CdCl2-type cobalt(II) chloride, under uniaxial strain of +1.6% in the [11$\bar{2}$0] direction
functional: rVV10
remark: without LO-TO splitting
top optical phonon: 247 cm-1

CuAu-ordered GaP$_{0.5}$As$_{0.5}$
functional: SCAN
remark: doubtful: the result may have an error that comes from the set-up or the analysis; without LO-TO splitting
top optical phonon: 381 cm-1

ordered Cd$_{0.8}$Mg$_{0.2}$Te (Imm2, no. 44)
functional: MACE-MPA-0 (machine-learned potential)
remark: without LO-TO splitting
top optical phonon: 225 cm-1

BAl$_2$As$_2$Sb (Imm2, no. 44)
functional: DFT (PBEsol)
remark: without LO-TO splitting
top optical phonon: 589 cm-1

Hg2SeTe (R3m)
functional: SevenNet-l3i5 (machine-learned potential)
remark: without LO-TO splitting
top optical phonon: 150 cm-1

GaIn$_5$P$_3$As$_3$ (P3m1, no. 156)
functional: PET-OMat-S (machine-learned potential)
remark: without LO-TO splitting
top optical phonon: 313 cm-1

cuprite-type silver(I) oxide, [001]–[110] shear strain: +2.4%
functional: MACE-MPA-0+D3(BJ) (machine-learned potential)
remark: without LO-TO splitting
top optical phonon: 523 cm-1
experimental value: unstrained Ag2O (Pn-3m): highest zone-centre phonon 540 cm⁻¹ (powder, 300 K, far-infrared absorption)

CaMg$_{14}$Ta (P$\bar{6}$m2, no. 187)
functional: DFT (PBEsol)
remark: without LO-TO splitting
top optical phonon: 278 cm-1